First-principles data

With PBE, we obtain for a (110) film of NiZn (about 12 Å thick, with Mn for the outermost Zn) (remark: doubtful) a near-Fermi-level density of states (DOS, window half-width ≈ 0.2 eV) of 0.513 states/eV per atom.
Calculations on Si3Ge (P-4m2) with PBEsol yield a mean atomic volume of 20.8 Å^3/atom.
Calculations on a (11-20)-oriented InGaAlAs3 surface (P3m1) (8.2 Å film) with LAK yield a conduction band minimum below the vacuum level of 3.83 eV.
With r²SCAN, we obtain for the (001) surface of Si (Ia-3) (10.0 Å film, hydrogen-capped) a theoretical bandgap energy of 0.64 eV. Measurements on bulk Si (Ia-3) find a band gap of 0.03 eV (far-infrared transmission).
With HSE06@PBE, we obtain for LiAgTe (F-43m) a theoretical bandgap energy of 1.64 eV.
Calculations on a Ga_{Si} center in 3C-silicon carbide (1 in 16) with MACE-MPA-0 (machine-learned potential) yield an energy of substitution of 1.46 eV.
Calculations on a (001)-oriented CoCu surface (P2/m) (18.2 Å film) with WC (remark: doubtful: it includes the strain energy of another functional's geometry) yield an E_surf of 2.30 J m⁻².
Calculations on Au3CuSn4 (P2/m) with r²SCAN yield a near-Fermi-level density of states (DOS, window half-width ≈ 0.4 eV) of 0.326 states/eV per atom.
With RPBE, we obtain for a sheet of HfZrTiSe6 (R3) (2 layers) (remark: doubtful) a near-Fermi-level density of states (DOS, window half-width ≈ 0.2 eV) of 0.097 states/eV per atom.
With PBEsol, we obtain for an In_{Si} center (10-fold site) in TiTaGe2Si2 (C2) (25% In) a near-Fermi-level density of states (DOS, window half-width ≈ 0.4 eV) of 0.299 states/eV per atom.
With PBEsol, we obtain for an In_{Zn} center (site 2 of 2) in 4H-zinc sulfide (25% In) (remark: doubtful: the moment doesn't fit the electron count, so bands are partly filled on this k-mesh) a total spin moment per cell of 0.631 μB and a highest spin moment of any atom of 0.111 μB.
With PBEsol, we obtain for a (001)-oriented rock salt strontium sulfide surface (Fm-3m) (14.9 Å film) an ionization potential of 4.57 eV.
Calculations on a (010)-oriented SiGe surface (Pmm2) (21.8 Å film, hydrogen-capped) with rVV10 yield a conduction band minimum below the vacuum level of 3.81 eV.
With r²SCAN, we obtain for the (001) surface of TiGeSi (C2/c) (10.9 Å film) a near-Fermi-level density of states (DOS, window half-width ≈ 0.2 eV) of 0.615 states/eV per atom.
Calculations on IrPd2NiGe2 (P21/m) with r²SCAN (remark: doubtful) yield a near-Fermi-level density of states (DOS, window half-width ≈ 0.4 eV) of 0.344 states/eV per atom.
Calculations on a (001)-oriented cubic scandium nitride surface (6.8 Å film) with r²SCAN (remark: doubtful: it includes the strain energy of another functional's geometry) yield an E_surf of 1.39 J m⁻².
Calculations on Na2CdSnSe4 (C2/m) with PBE0@PBE yield a theoretical bandgap energy of 1.46 eV.
Calculations on Li2NbBiO6 (R-3) with MACE-MPA-0 (machine-learned potential) yield an elastic stiffness coefficient c44 of 79.17 GPa, a Poisson's ratio (Hill) of 0.259, a polycrystalline P-wave velocity of 6.039 km/s, a transverse elastic wave velocity in the polycrystal of 3.444 km/s and a Debye temperature derived from elastic moduli of 499.1 K.
With PBE, we obtain for a (10-10)-oriented wurtzite cadmium telluride surface (P63mc) (12.1 Å film) a conduction band minimum below the vacuum level of 4.12 eV. As measured, CdTe (cubic, F-43m) has an electron affinity of 4.28 eV.
Calculations on a (100)-oriented WMo surface (Cmmm) (4.7 Å film) with PBEsol yield a near-Fermi-level density of states (DOS, window half-width ≈ 0.2 eV) of 1.980 states/eV per atom.
With PBE, we obtain for a neutral Li_{Ag} center in Li2AuAgCd4 (R3m) (32-atom cell) a near-Fermi-level density of states (DOS, window half-width ≈ 0.4 eV) of 0.316 states/eV per atom.
Calculations on a (110) film of disilicon dinitride oxide (about 9 Å thick, with P for the outermost N) with PW91 yield a conduction band minimum below the vacuum level of 3.84 eV.
With MACE-MPA-0 (machine-learned potential), we obtain for a neutral Ga_{P} center (site 1 of 2) in Ga6P2AsSb3 (Pm) (24-atom cell, from the pure elements) a formation enthalpy of 1.18 eV.
With PET-MAD-S 1.6 (machine-learned potential), we obtain for Hf5C2N3 (R-3m) an arithmetic mean of the Voigt and Reuss shear moduli of 154.6 GPa, a Hill-averaged Young's modulus of 375.6 GPa, an elastic stiffness coefficient c11 of 418.7 GPa, an elastic stiffness coefficient c12 of 108.4 GPa, an elastic stiffness coefficient c13 of 133.8 GPa and an elastic stiffness coefficient c33 of 383.1 GPa.